When CsCl-type MgLi is calculated with DFT (PBE), the density of states within about 0.2 eV of the Fermi energy is 0.415 states/eV per atom and the average electron speed at the Fermi level is 9.204 10⁵ m/s. When FePd4 [No. 166] (on the lattice of FeCu4) is calculated with PBE+rVV10L, the density of states within about 0.2 eV of the Fermi energy is 1.034 states/eV per atom, the electron spin polarization in an energy window around E_F is -6.40 % and the highest spin moment of any atom is 2.700 μ_B. When rhombohedral lithium manganese(III) oxide is calculated with DFT (PBE) (remark: not the ground state), the density of states within about 0.2 eV of the Fermi energy is 0.708 states/eV per atom, the average electron speed at the Fermi level is 1.425 10⁵ m/s, the electron spin polarization in an energy window around E_F is 92.84 % and the highest spin moment of any atom is 3.685 μ_B. When LiMnO2 (Pmmn) is measured, the ordered moment is 3.69 μB (for Mn, 11 K, neutron powder diffraction). When hcp lithium is calculated with WC, the density of states within about 0.2 eV of the Fermi energy is 0.492 states/eV per atom and the average electron speed at the Fermi level is 7.914 10⁵ m/s.